DFT results

Sr2Sc2O5 in C2/m; SevenNet-0 (machine-learned potential); V/N: 15.2 A^3/atom
NaMoIn2F6 in Fm-3m; HISS; V/N: 16.3 A^3/atom
In4Al3P2Sb5 in R3m; MACE-MPA-0 (machine-learned potential); V/N: 30.4 A^3/atom
Bi2Te2Se in C2/m; optB86b-vdW; V/N: 32.7 A^3/atom
NiCu2 in P-62m; r²SCAN; V/N: 11.2 A^3/atom
La4Pt4SbAs3 in Imm2; PBEsol; V/N: 22.6 A^3/atom
BiS2 in P-1; PBEsol; V/N: 26.2 A^3/atom
Ga3Sb2As in P-1; r²SCAN; V/N: 27.0 A^3/atom
Pt in Fm-3m, +3% uniaxial strain along [001]; PET-OMat-S (machine-learned potential); V/N: 15.7 A^3/atom; vs experiment: unstrained Pt (Fm-3m): volume = 15.08 Å³/atom (diffraction)
1T-NbTe2 in P-3m1; optB86b-vdW; V/N: 26.4 A^3/atom; vs experiment: NbTe2 (C2/m): volume = 26.20 Å³/atom (diffraction)
Pd in R-3m; AM05; V/N: 14.5 A^3/atom; vs experiment: Pd (Fm-3m): volume = 14.71 Å³/atom (diffraction)
Hf3C2N in I4/mmm; r²SCAN; V/N: 12.2 A^3/atom
RbBrF2 in R-3m, -0.75% biaxial strain in the (0001) plane; SevenNet-l3i5 (machine-learned potential) (remark: doubtful: it relaxed to a cell whose proportions differ from the given one's by over 8%); V/N: 27.4 A^3/atom
Cd2Mg3ZnO6 in P1; r2SCAN0; V/N: 12.9 A^3/atom
AuAgCu in I4mm; PBEsol; V/N: 15.0 A^3/atom
LiFe2Si in Fm-3m; WC; V/N: 10.3 A^3/atom
SrLa2Hg3 in P4/mmm; vdW-DF3-opt1; V/N: 29.1 A^3/atom
Al3As2Sb in Pmn21; r²SCAN; V/N: 24.9 A^3/atom
Cu3AsS4 in P-43m, biaxially strained by +0.8% in the (001) plane; PBEsol; V/N: 18.0 A^3/atom; vs experiment: unstrained Cu3AsS4 (Pmn21): volume = 18.27 Å³/atom (diffraction)
Cs2KLaI6 in Fm-3m; PET-MAD-S 1.6+D3(BJ) (machine-learned potential); V/N: 52.6 A^3/atom
Y6C2NO3 in C2/m, under an applied pressure of 6 GPa; SevenNet-0 (machine-learned potential); V/N: 14.6 A^3/atom
Ruddlesden-Popper K3Zn2F7; MS0; V/N: 14.7 A^3/atom; vs experiment: volume = 14.60 Å³/atom (diffraction)
TaNbMo2P4 in Amm2; BEEF-vdW; V/N: 15.2 A^3/atom
BaSrZr2O6 in R3; vdW-DF3-opt1; V/N: 15.4 A^3/atom
AuCrS2 in R-3m, biaxially strained by -1% in the (10-10) plane; PET-OMat-S (machine-learned potential); V/N: 19.2 A^3/atom; vs experiment: unstrained AuCrS2 (R3m): volume = 18.78 Å³/atom (diffraction)
YZrPtPd in F-43m; r²SCAN; V/N: 19.8 A^3/atom
SrZnGaGe2 in I-4m2; optB86b-vdW; V/N: 21.6 A^3/atom
W2AlRh in Pmm2; PET-OMat-S (machine-learned potential); V/N: 15.3 A^3/atom
Ru2Rh in C2/c; PBEsol; V/N: 13.4 A^3/atom
Ta3Ir5 in Amm2; MS-PBEl; V/N: 15.1 A^3/atom
InAl4PAs4 in R3m, -1.5% [0001] uniaxial strain; SevenNet-l3i5 (machine-learned potential); V/N: 23.9 A^3/atom
InGaBP3 in P63mc, -3% biaxial strain in the (0001) plane; PET-OMAD-S (machine-learned potential); V/N: 17.8 A^3/atom